Simulation summary

DFT-r2SCAN gives spinel FeCr₂S₄ in Fd3̄m (under an applied pressure of 2 GPa) a density of electronic states g(E) within roughly 0.4 eV on either side of the Fermi level of 0.370 states/eV per atom, a spin polarisation near the Fermi level of 98.13 % and a max. atomic spin moment ms of 3.283 μB. In the lab, FeCr2S4 (Fd-3m) at ambient pressure shows an ordered moment of 3.69 μB (for Fe, 4 K, neutron powder diffraction).